crystal & space group & case & functional & result & observed \\
\hline
Be2Sn2P3Sb & C2 & lattice fixed to that of Be2Sn2P3As & hybrid DFT (HSE06) & calculated direct gap Eg,dir 0.981 eV & - \\
CBrN & Pmmn & lattice fixed to that of CClN & HSE06+D3(BJ) & calculated direct gap Eg,dir 6.119 eV & - \\
Co2AgSn4 & R-3m & - & PBEsol+DMFT & calculated bandgap energy 0.00 eV & - \\
Hg3HfSe2Br6 & P21/c & strained +1.12% in shear between [100] and [010] & AM05 & electron effective mass m* 0.48 m_0 & - \\
PdPtCu2O4 & P2/m & -2% [001] uniaxial strain & optB88-vdW & electronic density of states near the Fermi level (within about 0.2 eV) 0.707 states/eV per atom & - \\
Ba3GeSe4 & P4/mmm & - & DFT (PBEsol) & average volume per atom 32.3 Å3/atom & - \\
TiCo2Sn & P4/mmm & +1% biaxial strain parallel to (001) & DFT-LDA & total magnetic moment per atom 0.32 μB/atom & unstrained TiCo2Sn (Fm-3m): saturation moment per atom = 0.49 μB \\
Cu2SnTe3 & Imm2 & - & DFT (PBEsol) & average volume per atom 28.0 Å3/atom & - \\